First-principles data

Compound, Space group, System, Theory, Remark, Result, expt.
ReRbN3Cl5, Immm, -, r²SCAN+rVV10, -, density 3.13 g/cm³; energy above competing phases 32 meV/atom; cohesive energy 3.94 eV/atom, -
TaBrCl4, Pmmn, -, r²SCAN+rVV10, -, volume 31.6 Å³ per atom, -
KRbP2O6, C2, "gap: HSE06, wavelength: 589, thickness: 500", "r²SCAN with independent particles and HSE06's gap, at 589 nm", -, "refractive index at 589 nm, if that lies below the direct gap 1.52; birefringence at 589 nm, if that lies below the direct gap 0.022", -
ZrCu2K2Te4, P42/nnm, -, r²SCAN, -, computed band gap 1.71 eV, -
TlNa5O4, P21212, -, r²SCAN, -, density 4.32 g/cm³; energy above competing phases 24 meV/atom; cohesive energy 3.20 eV/atom, -
CaPdSb, P63/mmc, -, r²SCAN, -, density 6.00 g/cm³; energy above competing phases 68 meV/atom; cohesive energy 3.85 eV/atom; states at Fermi level 0.97 per eV per atom, -
Bi2Mg5EuSb2, P-3m1, -, r²SCAN, -, bulk modulus 42 GPa, -
GdTaN2, P63/mmc, -, r²SCAN, -, net moment 1.75 μB per atom, -
Mg3Gd2Ca4, I4/mmm, -, GGA-PBE, -, bulk modulus 24 GPa, -
NaI4Br5, I-4, -, GGA-PBE, -, volume 69.3 Å³ per atom, -
Co2Sr2O5, Pmc21, -, HSE06, -, largest atomic moment 2.92 μB; magnetisation 0.00 T, "SrCoO2.5 (Ima2): ordered moment 3.12 μB (for Co, give or take 0.13, the larger of two, on the octahedral site, at 10 K, by neutron diffraction, on a powder)"
MgRa2TeO6, Fm-3m, -, r²SCAN, -, volume 14.2 Å³ per atom, -
RhAu3Cl6, C2/m, -, r²SCAN+rVV10, -, energy of formation -0.55 eV per atom, -
NdMg2Pt3In3, Amm2, -, the free ion's multiplets, -, free f ion's effective moment at 300 K 3.7 μB, -
Ni6SrC2, Fd-3m, -, r²SCAN+rVV10, -, energy of formation 0.00 eV per atom, -
Ac2MnNiO6, Fm-3m, transition: Curie, r²SCAN+U fit to orders, -, Curie-Weiss temperature by the fit to orders 461 K; magnon bandwidth by the fit to orders 264 meV; spin-wave stiffness by the fit to orders 184 meV Å², -
Y2MnFeO6, P21/c, -, a study of an altermagnet's splitting in HSE06 (with r²SCAN+U's k-mesh correction), from a coarse k-mesh, mean altermagnetic splitting in HSE06 0.127 eV, -
MgPb2F6, P-3, -, r²SCAN+rVV10, -, energy of formation -2.99 eV per atom, -
MgNa3AsS, P21/m, -, r²SCAN+rVV10, -, computed band gap 1.51 eV, -
Ca(OH)Br, P63mc, -, r²SCAN+rVV10, -, density 3.35 g/cm³; energy above competing phases -66 meV/atom; cohesive energy 4.42 eV/atom, -
Sb2Te2O11, C2/c, -, HSE06, -, computed band gap 2.51 eV, -
CrVI2Br2, C2/c, -, a study of an altermagnet's splitting in HSE06 (with r²SCAN+U+rVV10's k-mesh correction), -, mean altermagnetic splitting in HSE06 0.044 eV, -
Chevrel-phase LiMo6Se8, R-3, -, GGA-PBEsol, -, net moment 0.00 μB per atom, -
Li2V5F12, P312, -, GGA-PBE, -, net moment 0.47 μB per atom, -
IrPSe, Pca21, -, HSE06, -, computed least direct gap 2.85 eV, -
In5Au8Ag2Gd5, I4/mmm, -, r²SCAN, -, shear modulus 20.9 GPa; Young's modulus 58 GPa, -
RhCsF7, R3, -, r²SCAN, -, volume 18.2 Å³ per atom, -
WYC2, Pnma, -, GGA-PBE, -, density 9.43 g/cm³; energy above competing phases -17 meV/atom; cohesive energy 7.37 eV/atom; states at Fermi level 0.31 per eV per atom, -
clinocervantite (antimony dioxide), -, -, r²SCANh, -, volume 13.1 Å³ per atom, volume 12.66 Å³/atom (diffraction)
ScPt6Be3, P63mc, -, r²SCAN, -, volume 13.8 Å³ per atom, -
Zr2YB3, Cmcm, -, r²SCAN, -, density 5.65 g/cm³; cohesive energy 6.39 eV/atom, -
MoCsP2O7, P21/c, -, r²SCAN+U, -, largest atomic moment 1.76 μB; magnetisation 0.00 T; lead of parallel spins over the best other order -2 meV per magnetic atom, -